First-principles data

GGA-PBEsol gives Ga5Al2Sb7 (space group I-4m2) an arithmetic mean of the Voigt and Reuss shear moduli of 30.66 GPa, a polycrystalline Young's modulus (Hill) of 76.92 GPa, a C11 of 98.63 GPa and a C12 of 20.02 GPa.

mBJ predicts that Ba2LaAcO4I2 (space group Amm2) (remark: doubtful) has a conduction-band effective mass of 1.67 m_e.

r²SCAN+D3(BJ) gives orthorhombic Ca₅Zn₂Al (space group Fmmm, #69) a near-Fermi-level density of states (DOS, window half-width ≈ 0.4 eV) of 0.758 states/eV per atom.

r²SCAN+rVV10 gives AlTe (space group C2/m) a cell volume per atom of 31.4 A^3/atom.

SCAN+rVV10 predicts that a sheet of hexagonal Ga₂TeS (space group P6₃mc, #186) (1 layer) has a calculated band gap E_g of 1.23 eV.

HSE predicts that the (110) tetragonal Ta₃VW₄ surface (space group P4/mmm, #123) (9.0 Å film) has a calculated band gap E_g of 0.00 eV.

r²SCAN+rVV10 predicts that RbMgCrBr6 (space group P312) (remark: doubtful) has a conduction-band effective mass of 6.70 m_e.

DD-PBE0 predicts that Zn4SiGeO8 (space group I-4) has an optical absorption threshold at 10 per micron of 5.884 eV, a power reflection coefficient at 589 nm of 6.791 %, a RI at 589 nm of 1.705, an extinction coefficient κ (λ = 589 nm) of 0.000, a RI at 193 nm of 1.899 and an extinction coefficient κ (λ = 193 nm) of 0.215.

DFT-LDA gives a sheet of monoclinic Bi₅SbS₄Te₅ (space group Cm, #8) (2 layers) a directionally averaged hole effective mass (harmonic mean) of 1.069 m_e.

rev-vdW-DF2 gives a sheet of trigonal Zr₂TiSe₆ (space group P3̄1m, #162) (2 layers) a conduction band minimum below the vacuum level of 5.48 eV.

GGA-PBEsol gives the (110) surface of BeGeAs2 (space group I-42d) (3.8 Å film) a conduction band minimum below the vacuum level of 4.45 eV.

GGA-PBEsol gives a Pb_P center (site 1 of 4) in triclinic CrSi₄P₄ (space group P1, #1) (1 in 16) a unit cell dimension a of 4.992 angstrom, a unit cell dimension b of 5.673 angstrom, a unit-cell edge length c of 6.216 angstrom, an average distance from the impurity site to the 4 nearest atoms of 2.597 angstrom and a ΔV/V (per-atom volumes) of 2.774 %.

HSE gives the (110) tetragonal Hf₃Co₂Cu surface (space group P4/mmm, #123) (4.4 Å film) (remark: doubtful: it includes the strain energy of another functional's geometry) a γ_surf of 1.63 J/m2.

PET-OMat-S (machine-learned potential) gives the (110) tetragonal La₂H₅ surface (space group I4₁/amd, #141) (5.8 Å film) a γ_surf of 0.74 J/m2.

r²SCAN gives Hg substituting for Cd in Mg3CdS4 (space group P-43m) (1 in 8) a unit cell dimension a of 5.715 angstrom, an average distance from the impurity site to the 4 nearest atoms of 2.565 angstrom and a ΔV/V (per-atom volumes) of 0.072 %.

Measurements on MgZn2O3 (alloy, P63mc) find a band gap of 3.99 eV (film, optical transmission). r²SCAN+rVV10 gives a Sn_Zn center (site 3 of 4) in orthorhombic MgZn₂O₃ (space group Amm2, #38) (1 in 8) a calculated largest spacing between adjacent energy levels near the Fermi level of 0.815 eV and a calculated energy of the lowest unoccupied state relative to the highest occupied state of 0.815 eV.